DFT results

AuInPd [F-43m] / RPA@r2SCAN (remark: doubtful: the cell and its end members may not have kept one structure) / enthalpy of mixing ΔH_mix from the Fm3̄m end members AuIn₂ and AuPd₂: -242.7 meV/atom
SeOF₂ [Pca2₁], at 2 GPa / PET-OMAD-S+D3(BJ) (machine-learned potential) / volume per atom: 13.8 Å^3/atom; vs experimental value: SeOF2 (Pca21) at ambient pressure: volume 16.44 Å³/atom (diffraction)
Ta₂La₄Na₂S₁₁O [P1], at 1.5 GPa / r2SCAN meta-GGA / theoretical E_gap: 1.69 eV
Ti₂ZrNb₃N₆ [P4/mmm] / r2SCAN meta-GGA / formation energy from the elements: -1.51 eV/atom
NiHf₆Ge₂ [P6̄2m], uniaxially strained by -0.5% along [0001] / DFT (PBEsol) / lowest ω_opt(Γ) (< 0 if imaginary): 98.78 cm-1
hexagonal close-packed Zr / rev-vdW-DF2 / density of states within about 0.2 eV of the Fermi energy: 1.118 states/eV per atom / average Fermi velocity: 2.859 10⁵ m/s
CuV2O6 [P-1], +1% uniaxial strain along [001] / DFT (PBEsol) / volume per atom: 12.8 Å^3/atom
RhB [P63/mmc] / HISS / density of states within about 0.2 eV of the Fermi energy: 0.087 states/eV per atom